Computed values

delafossite CuO₂Y (R3̄m), +3% (0001) biaxial strain by DFT (r2SCAN) (remark: doubtful) → direction-averaged hole mass mh (harmonic mean) 1.702 mₑ
monoclinic H₈N₂S₂Si₄ (C2/c), -2% (100) biaxial strain by DFT (LDA) → direction-averaged hole mass mh (harmonic mean) 3.953 mₑ
C4H6 (C2/m) by DFT (LDA) (remark: doubtful) → direction-averaged hole mass mh (harmonic mean) 1.296 mₑ
cubic FNa₃Te (Pm3̄m), +0.5% (001) biaxial strain by LMBJ (remark: doubtful) → direction-averaged hole mass mh (harmonic mean) 1.148 mₑ
triclinic C₂₀H₁₇ClN₂O₄ (P1) by optB88-vdW (remark: doubtful) → direction-averaged hole mass mh (harmonic mean) 5.678 mₑ
monoclinic S₄Sb₆Se₂Te₃ (Cm) by rev-vdW-DF2 (remark: doubtful: the gap is so narrow that the bands may be inverted) → direction-averaged hole mass mh (harmonic mean) 0.303 mₑ
C10H10Cl4N2Pt (C2/m) by r2SCAN+D3(BJ) (remark: doubtful) → direction-averaged hole mass mh (harmonic mean) 5.110 mₑ
brownmillerite In₂O₅Sr₂ (Ima2), +0.8% (100) biaxial strain by DFT-PBEsol (remark: doubtful) → direction-averaged hole mass mh (harmonic mean) 0.765 mₑ
orthorhombic AsN₃Zn₂ (Cmc2₁) by DFT-PBEsol → direction-averaged hole mass mh (harmonic mean) 0.917 mₑ
rhombohedral ordered Mg₀.₈Zn₀.₂Se (R3m) by DFT (r2SCAN) → direction-averaged hole mass mh (harmonic mean) 0.530 mₑ
monoclinic C₂H₁₂Ga₂N₂ (P2₁/c), external pressure of 1.5 GPa by rVV10 (remark: doubtful) → direction-averaged hole mass mh (harmonic mean) 2.340 mₑ
monoclinic CCl₃F₃Pb (C2/m) by BEEF-vdW (remark: doubtful) → direction-averaged hole mass mh (harmonic mean) 4.075 mₑ
monoclinic O₉Pb₃Ti₂Zr (Pm), under uniaxial strain of +0.8% in the [001] direction by DFT (r2SCAN) (remark: doubtful) → direction-averaged hole mass mh (harmonic mean) 0.564 mₑ
wurtzite-stannite Cu2ZnGeS4 (Pmn21) by DFT (LDA) → direction-averaged hole mass mh (harmonic mean) 0.377 mₑ
vacancy-ordered double perovskite Br₆Rb₂Se (Fm3̄m), external pressure of 4 GPa by mTASK → direction-averaged hole mass mh (harmonic mean) 1.342 mₑ
orthorhombic PdSSi (Pca2₁) by DFT-PBEsol → direction-averaged hole mass mh (harmonic mean) 0.367 mₑ
triclinic C₁₂H₁₀P₂Te₂ (P1) by rVV10 → direction-averaged hole mass mh (harmonic mean) 0.968 mₑ
orthorhombic zirconium trisulphide (Cmcm), external pressure of 4.5 GPa by GFN1-xTB (tight binding) (remark: doubtful: it relaxed to a cell whose proportions differ from the given one's by over 8%) → direction-averaged hole mass mh (harmonic mean) 1.629 mₑ; vs experimental value: ZrS3 (P21/m) at ambient pressure: hole mass 0.87 m_e (along b, nano-ARPES)
double perovskite GeLa₂MgO₆, -3% (0001) biaxial strain by DFT (r2SCAN) (remark: doubtful) → direction-averaged hole mass mh (harmonic mean) 1.666 mₑ
RbIrS2 (P-3m1) by TM → direction-averaged hole mass mh (harmonic mean) 0.958 mₑ
rhombohedral Mg₂O₆ScV (R3) by DFT-PBEsol (remark: doubtful) → direction-averaged hole mass mh (harmonic mean) 3.276 mₑ
C4H12F4O2Se2Sn2 (P-1), +2.4% uniaxial strain along [100] by rVV10 → direction-averaged hole mass mh (harmonic mean) 2.467 mₑ, total energy per atom referenced to zero strain 0.243 meV/atom, axial stress under uniaxial loading (tensile positive) 0.268 GPa
rhombohedral Cd₂Pb₃S₅ (R3̄m) by DFT (r2SCAN) → direction-averaged hole mass mh (harmonic mean) 0.587 mₑ
rhombohedral Al₂BaO₆Sn (R3̄), constrained to the BaAl₂PbO₆ lattice by DFT (r2SCAN) → direction-averaged hole mass mh (harmonic mean) 2.005 mₑ